DFT results

Formula  Symmetry  Theory  Remark  Volume per atom [Å^3/atom]  measured
Co2 Cu6 Ni3 Pt5  #1  DFT-r2SCAN  -  12.7  -
Mg2 S1 Se1  #59  SevenNet-0 (machine-learned potential)  -  19.4  -
Ca4 O5 Zn1  #79  r2SCAN+rVV10  -  12.9  -
Na2PtTe2  Cmc21  DFT-HSE06  -  27.7  -
Au3 K1 Na2 P2  #166  SevenNet-0+D3(BJ) (machine-learned potential)  -  22.4  -
Al1 Cu1 Dy1  #189  PET-OMat-S (machine-learned potential)  -  19.0  -
Ba1 La4 O9 Sr2  #146  MACE-MPA-0 (machine-learned potential)  -  19.2  -
uranium borocarbide  #63  DFT-PBEsol  -  11.5  -
H2 S2 Zr1  #12  PET-OMAD-S+D3(BJ) (machine-learned potential)  -  16.9  -
Cd3 S2 Se1  #186  DFT-r2SCAN  -  26.6  -
H6 Li1 Mn1 Rb1 Tl1  #156  rev-vdW-DF2  -  13.6  -
Ag1 Cu1 Pt3 W1  #139  DFT-r2SCAN  -  15.1  -
Ba1 Ca1 O6 Sc1 Ta1  #216  DFT (LDA)  -  12.9  -
Ge1 Si3  #59  DFT-r2SCAN  -  20.7  -
Co2 Pt1 W1  #63  MACE-MPA-0 (machine-learned potential)  -  13.0  -
Y2Pt2Ga2Sn  P1  DFT-PBEsol  -  19.6  -
Al3 Ga1 P2 Sb2  #6  DFT-PBEsol  -  24.4  -
Cd4 Mg1 O5  #87  DFT-HSE06  -  12.4  -
Ho1 Li1 Se2  #166  DFT-r2SCAN  -  23.0  -
As1 Ca1 Cu2 P1  #156  DFT-r2SCAN  -  18.2  -
Co3 Cu7 Pt2  #10  DFT-PBEsol  -  11.8  -
Ga1 In2 P3  #115  DFT-PBEsol  -  23.5  -
Bi5 Te1 Y6  #12  DFT-r2SCAN  -  31.2  -
wurtzite MnTe  P63mc  DFT-PBEsol  not the ground state  30.9  MnTe (P63/mmc): volume = 26.62 Å³/atom (diffraction)
In2 Te1  #63  DFT-PBEsol  -  30.2  -
As1 B3 Ga2 In1 Sb5  #25  DFT-PBEsol  -  22.8  -
Cd2 Pb1 Se1 Te2  #8  PET-OMat-S+D3(BJ) (machine-learned potential)  -  35.9  -
Ga1 H6 K1 Na2  #225  DFT-PBEsol  -  14.1  -
Pd1 Rh8  #139  PET-OMat-S (machine-learned potential)  -  14.2  -
Ag3 La4 Rh1  #25  PET-OMat-S (machine-learned potential)  -  27.8  -
Fe1 Nb2 Pd1  #123  DFT-PBEsol  -  14.7  -
Te4 Ti1  #124  HISS  -  29.2  -